Task: estimate the DFT-PBE result for cubic GeTe [Fm3̄m].
Answer: cell volume per atom 27 A^3/atom
In the lab, it shows a volume of 27.27 Å³/atom (diffraction).

Task: estimate the DFT-r2SCAN result for Nb₃HfO₈ [C222].
Answer: cell volume per atom 12 A^3/atom

Task: estimate the PBE+U result for TiGeO4 [Cmmm].
Answer: cell volume per atom 10 A^3/atom

Task: estimate the DFT-PBEsol result for AgHg2GaS4 [Pmn21].
Answer: cell volume per atom 23 A^3/atom

Q: What does r2SCAN+D3(BJ) give for InGa3Se3S [P3m1] (at 4.5 GPa)?
A: The cell volume per atom is 22 A^3/atom.

Task: estimate the revTPSS result for AlGa₂LuO₆ [R3].
Answer: cell volume per atom 10 A^3/atom

Q: What does r2SCAN+D3(BJ)-ATM give for CaO (biaxially strained by +1% in the (001) plane)?
A: The cell volume per atom is 14 A^3/atom.
In the lab, unstrained CaO (Fm-3m) shows a volume of 13.92 Å³/atom (300 K, diffraction).

Task: estimate the DFT-PBE result for Cu₃BaO₄ [Cmmm] (biaxially strained by +1% in the (001) plane).
Answer: cell volume per atom 16 A^3/atom
Experiment gives unstrained Cu3BaO4 (Cmmm) a volume of 14.80 Å³/atom (diffraction).

Task: estimate the PET-OMat-S (machine-learned potential) result for Mg3SnS2Te2 [P4/mmm].
Answer: cell volume per atom 25 A^3/atom

Q: What does TPSS give for LuYSi₂O₇ [C2] (under uniaxial strain of -1.6% in the [001] direction)?
A: The cell volume per atom is 13 A^3/atom.

Task: estimate the DFT-r2SCAN result for Ge₃C [C2/m].
Answer: cell volume per atom 17 A^3/atom

Task: estimate the DFT (LDA) result for AuSbBr₄ [P2/m] (at a pressure of 1 GPa).
Answer: cell volume per atom 28 A^3/atom

Q: What does PET-MAD-S 1.6 (machine-learned potential) give for NbP [P6̄m2]?
A: The cell volume per atom is 16 A^3/atom.

Q: What does DFT-PBE give for Mg2TiSiO6 [R3]?
A: The cell volume per atom is 10 A^3/atom.

Q: What does PET-OMat-S+D3(BJ) (machine-learned potential) give for orthorhombic MgGeN₂?
A: The cell volume per atom is 12 A^3/atom.

Q: What does DFT-PBEsol give for Al₅BN₆ [R3]?
A: The cell volume per atom is 10 A^3/atom.